Crystal; Space group; Case; Theory; Remark; Result; observed
Sn2SiSSe5; P3m1; -; HSE06 hybrid DFT; doubtful: it includes the strain energy of another functional's geometry; formation energy -0.33 eV per atom; -
MoS2; R-3m; -; r2SCAN-L; -; "density of states within about 0.2 eV of the Fermi level 0.445 states/eV per atom; mean Fermi velocity 3.718 10⁵ m/s"; -
BaBi2HfO6; R3; at the lattice parameters of SrBi2HfO6; SCAN; -; theoretical smallest direct gap 3.283 eV; -
La2Co2PbGe3Si2; Cm; -; SOGGA11; doubtful: it includes the strain energy of another functional's geometry; energy relative to the C2 order 4.993 meV/atom; -
monoclinic aluminum orthoniobate; -; +1.6% [010] uniaxial strain; DFT (PBEsol); -; volume 11.8 Å³ per atom; -
LiHfRhGe; F-43m; -; DFT-LDA; -; "shear modulus (Hill average) 75.78 GPa; Young's modulus (Hill average) 197.2 GPa; elastic constant C11 223.3 GPa; elastic constant C12 136.3 GPa; elastic constant C44 109.9 GPa"; -
La4Ti3O12; R-3; -0.8% biaxial strain parallel to (0001); HSE06 hybrid DFT; -; theoretical band gap 4.61 eV; unstrained La4Ti3O12 (R-3): band gap 3.95 eV (powder, diffuse reflectance onset)
Ba2MgSe2F2; P-4m2; on the lattice of Ba2CdSe2F2; SevenNet-0+D3(BJ) (machine-learned potential); -; bulk modulus 45 GPa; -
ZrMnIrSn; F-43m; on the lattice of TiMnIrSn; MACE-MPA-0 (machine-learned potential); -; bulk modulus 256 GPa; -
Si24H56BiI9N4; P-1; -; r2SCAN meta-GGA; -; bulk modulus 3 GPa; -
CdGeSe; P3m1; -; DFT-LDA; -; bulk modulus 60 GPa; -
Ca2Ir2Al; Immm; -; DFT-LDA; -; density of states within about 0.2 eV of the Fermi level 0.429 states/eV per atom; -
Mn4NiAl5; P4/mmm; -; DFT (PBEsol); -; net magnetic moment 0.87 μB per atom; Ni0.2Mn0.8Al (alloy, Pm-3m): saturation moment per atom 0.62 μB (4 K, vibrating sample magnetometry)
Sr4Sb2S; I4/mmm; -; SevenNet-l3i5 (machine-learned potential); without LO-TO splitting; highest zone-center phonon frequency 306 cm⁻¹; -
Au2CdGeTe4; I-42m; -; GAM; -; volume 34.7 Å³ per atom; -
Zn4SSe2Te; Pmm2; -; DFT-LDA; -; formation energy -0.64 eV per atom; -